Calculated properties

1. Ga2AlN3 (space group P3m1), P3m1 order with 17% unlike pairs: DFT (PBEsol) heat of formation -0.92 eV atom⁻¹
2. MnReO$_3$F$_2$ (space group Cmcm): PBE+U heat of formation -2.32 eV atom⁻¹
3. ordered InSb$_{0.75}$P$_{0.25}$ (space group P$\bar{4}$3m), -1.5% uniaxial strain along [110]: MACE-MPA-0+D3(BJ) (machine-learned potential) lowest zone-center optical phonon frequency (negative if imaginary) 37.84 cm^-1
4. cadmium diarsenide (CdAs$_2$) (space group I4$_1$22), +1% biaxial strain in the (001) plane: PBEsol+D3(BJ) calculated minimum direct energy gap 0.872 eV
5. LiI (space group P63mc), -1.2% biaxial strain in the (0001) plane: PET-OMat-S (machine-learned potential) volume 32.9 Å³/atom [expt.: unstrained LiI (Fm-3m): volume 27.00 Å³/atom (diffraction)]
6. SrIr2 (space group Fd-3m), +2% biaxial strain in the (001) plane: MACE-MPA-0 (machine-learned potential) energy relative to the unstrained structure 9.858 meV/atom, average of the two in-plane principal stresses (tension taken as positive) 3.957 GPa
7. ordered Sn$_{0.5}$Si$_{0.5}$O$_2$ (space group Cmmm), +2.4% biaxial strain in the (001) plane, other dimensions held: DFT (PBE) lowest zone-center optical phonon frequency (negative if imaginary) 160.1 cm^-1
8. fcc ruthenium: DFT (PBE) crystal density 12.17 g/cc, average nearest-neighbor distance 2.692 Å, unit-cell edge length a 3.807 Å, minimum pair distance r$_{min}$ around Ru sites 2.692 Å [expt.: Ru (phase not stated): density 12.45 g/cm³ (one of several solid forms)]
9. CuSn$_2$SbBr$_8$ (space group P4mm): rev-vdW-DF2 unit-cell edge length a 5.412 Å, unit-cell parameter c 13.13 Å, crystal density 4.586 g/cc, average nearest-neighbor distance 2.778 Å
10. CrPdOSe (space group Pm): WC density of states N(E) averaged over approximately E$_F$ ± 0.4 eV 0.595 states/eV per atom, largest local magnetic moment (spin contribution) 2.413 Bohr magnetons
11. ordered Sn$_{0.5}$Ge$_{0.5}$O, two-dimensional crystal: HSEsol ionisation energy 6.15 eV
12. CuAu-type LiBi, at 1 GPa: CHGNet 0.3.0 (machine-learned potential) lowest zone-center optical phonon frequency (negative if imaginary) 79.45 cm^-1
13. BeLa3PS4 (space group P-43m), +2.4% biaxial strain in the (111) plane: PET-OMAD-S (machine-learned potential) energy relative to the unstrained structure 7.878 meV/atom, average of the two in-plane principal stresses (tension taken as positive) 2.114 GPa
14. Ge$_2$CO$_6$ (space group C2), on the lattice of Si2CO6: PBE0@PBE calculated minimum direct energy gap 6.386 eV
15. delafossite CuTaN2 (space group R-3m), -2.4% biaxial strain in the (0001) plane: MACE-MPA-0 (machine-learned potential) energy relative to the unstrained structure 20.38 meV/atom, average of the two in-plane principal stresses (tension taken as positive) -10.81 GPa
16. zinc-blende CdSe (space group F-43m): DFT (PBEsol) calculated minimum direct energy gap 0.471 eV [expt.: band gap 1.7 eV (sphalerite, 300 K, direct)]
17. MnVO$_4$ (space group Pmn2$_1$), +6.75% shear strain between [100] and [001]: DFT (PBE) total magnetic moment per atom 0.67 Bohr magnetons per atom
18. ScInAl2O6 (space group R3): rSCAN calculated minimum direct energy gap 4.505 eV
19. ordered In$_{0.5}$Ga$_{0.5}$S (space group P6$_3$mc), -1.5% biaxial strain in the (0001) plane: r²SCAN+D3(BJ) volume 23.3 Å³/atom
20. tin dioxide (SnO$_2$) (space group P6$_2$22): r2SCAN meta-GGA calculated minimum direct energy gap 2.672 eV [expt.: SnO2 (tetragonal, P42/mnm): band gap 3.6 eV]
21. wurtzite GaN (space group P63mc), +2% biaxial strain in the (0001) plane: DFT (PBEsol) (remark: without LO-TO splitting) highest-frequency Γ mode without LO–TO splitting 661 cm^-1 [expt.: unstrained GaN (P63mc): highest zone-centre phonon 692 cm⁻¹ (300 K, inelastic x-ray scattering)]
22. TaW$_2$Mo$_3$ (space group Pm), +0.75% uniaxial strain along [100]: DFT (PBEsol) density of states N(E) averaged over approximately E$_F$ ± 0.2 eV 0.449 states/eV per atom, energy relative to the unstrained structure 0.768 meV/atom, longitudinal stress in uniaxial tension (+) or compression (−) 2.169 GPa
23. GaAlN2 (space group Pmmn): DFT (PBEsol) crystal density 5.846 g/cc, average nearest-neighbor distance 2.041 Å, unit-cell edge length a 2.927 Å, b-axis length 4.131 Å, unit-cell parameter c 5.861 Å, average Ga-site bond length (6 nearest neighbors) 2.093 Å
24. TaMn2 (space group P63/mmc): DFT (PBEsol) heat of formation -0.28 eV atom⁻¹ [expt.: formation enthalpy -43.51 kJ/mol (C14 Laves, MgZn2-type, high-temperature direct synthesis calorimetry)]